Calculated properties

compound  symmetry  system  method  remark  result  experimental value
RbAmO2F2  R-3m  (11-20) in-plane biaxial strain of +0.75%  HSE06  doubtful  theoretical band gap 2.72 eV  -
CsK2Cl3  P-3m1  -  HSE06  -  lattice constant a 4.641 Å; lattice constant c 11.44 Å; density 2.471 g/cm³; mean distance to the nearest neighbour 3.251 Å  -
Rh3IrAl4  P4/mmm  pressure: 2.5 GPa  HSE12s  -  theoretical band gap 0.00 eV  -
LaClAt2  R3m  -  HSE06+D3  -  mean electron mass 0.70 electron masses  -
Cu2HfSe3  C2/m  -  PET-OMat-S (machine-learned potential)  -  shear modulus (Hill average) 22.59 GPa; Young's modulus (Hill average) 58.48 GPa; Poisson's ratio (Hill average) 0.294; longitudinal speed of sound in a polycrystal 3.310 km/s; transverse speed of sound in a polycrystal 1.787 km/s; elastic Debye temperature 214.5 K  -
CrAsS4  C2/m  relaxed from C2/m polymorph 2  HSE06  -  theoretical band gap 0.00 eV  -
Ca2NF  Fd-3m  -  HSE12s  -  theoretical smallest direct gap 2.959 eV  -
LaNi2Al2  P4/nmm  -  SevenNet-0 (machine-learned potential)  without LO-TO splitting  top optical phonon 322 cm⁻¹  -
NaAuS2  C2/m  -  r2SCAN  -  energy of formation -0.62 eV per atom  -
β-GaS  P63/mmc  -  LDA  -  theoretical smallest direct gap 1.645 eV  smallest direct gap = 2.92 eV (modulated reflectance at room temperature)
MoGa2SbO8  Cmmm  -  WC  not the ground state  theoretical band gap 0.00 eV  -
Ti3VO8  Pm  -  PBEsol  -  net moment 0.08 μB per atom  -
W2MnPtNi2  P4mm  -  r2SCAN  not the ground state  energy of formation -0.04 eV per atom  -
RuPtNiAl  F-43m  -  AM05  -  mean Fermi velocity 1.604 10⁵ m/s  -
Ni2Co3Pd2  C2/m  -  MACE-MPA-0 (machine-learned potential)  without LO-TO splitting  top optical phonon 224 cm⁻¹  -
La4Au3Ga  Pmm2  -  mBEEF  -  volume 27.3 Å³ per atom  -